DFT results

Compound & Symmetry & Case & Theory & Result & expt. \\
\hline
orthorhombic CrB & - & - & LAK & formation enthalpy -0.28 eV atom⁻¹ & formation enthalpy -75.3 kJ/mol (298.15 K) \\
Pb2RbBr5 & I4/mcm, No. 140 & structure from r2SCAN with the rVV10 vdW correction & G0W0 from r2SCAN, plus r2SCAN's shift by spin-orbit coupling & calculated minimum direct band gap 4.26 eV & optical gap 3.36 eV (tetragonal (NH4)Pb2Br5 type, powder, 300 K, diffuse reflectance UV-Vis) \\
L12 Pt3Co & - & - & BLYP & mean atomic volume 15.6 Å3/atom & volume 14.06 Å³/atom (diffraction) \\
sodium beta-alumina (Al11NaO17) & - & - & r2SCAN0 & bulk modulus B 175 GPa & bulk modulus 150 GPa (β-Al2O3) \\
Mg4Nb2O9 & P-3c1 & - & DFT-PBE & formation enthalpy -2.73 eV atom⁻¹ & formation enthalpy -4424 kJ/mol, or -3.057 eV/atom (powder, DSC heat of reaction of MgO with Nb2O5) \\
CrPdO2 delafossite & - & - & HSE06+D3 & isotropic shear modulus 81.1 GPa; E (polycrystalline average) 215 GPa; ν (polycrystalline) 0.325; second-order elastic constant C11 282 GPa; second-order elastic constant C12 108 GPa; second-order elastic constant C13 144 GPa & - \\
Al5Y3O12 garnet & - & - & rVV10 & sound velocity, longitudinal 8.39 km/s; shear sound velocity 4.86 km/s; θD 718 K & longitudinal speed of sound 8.6 km/s (Voigt-Reuss-Hill average of measured elastic constants), transverse speed of sound 4.94 km/s (garnet, 298 K, zero-pressure intercept of fit to high-pressure data, sideband fluorescence), Debye temperature 747 K (garnet, from elastic constants) \\
Sn2ZnSr2OS6 & P-42_1m, No. 113 & - & hybrid DFT (HSE06) & length of lattice vector a 9.721 Å; c-axis lattice parameter 6.377 Å & a = 9.664, c = 6.33 Å (tetragonal) \\
alpha-Tl & - & - & RPBE & second-order elastic constant C33 36.8 GPa; second-order elastic constant C44 5.8 GPa; second-order elastic constant C66 3.3 GPa & C33 54.9 GPa (α-Tl, hcp), C44 7.26 GPa (single crystal, 300 K, ultrasonic pulse-echo), C66 2.7 GPa (hcp, 300 K) \\
HgBaS2 & Pmc2_1, No. 26 & - & DFT (r2SCAN) & length of lattice vector a 4.249 Å; unit-cell edge length b 14.483 Å; c-axis lattice parameter 7.397 Å & a = 4.217, b = 14.409, c = 7.335 Å (296 K, diffraction, on the paper's own axes) \\
AgCs2SbCl6 double perovskite & - & structure from r2SCAN with the rVV10 vdW correction & DD-r2SCANH with spin-orbit coupling & calculated bandgap energy 2.89 eV & - \\
chalcopyrite ZnGeAs2 & - & - & r2SCAN+rVV10 & length of lattice vector a 5.651 Å; c-axis lattice parameter 11.155 Å & a = 5.672, c = 11.153 Å (chalcopyrite, 298 K) \\